| Compound | measured | Method | Mean atomic volume [A^3/atom] |
|---|---|---|---|
| CsCl-type GaRh | volume = 13.55 Å³/atom (diffraction) | r²SCAN+SOC | 13.6 |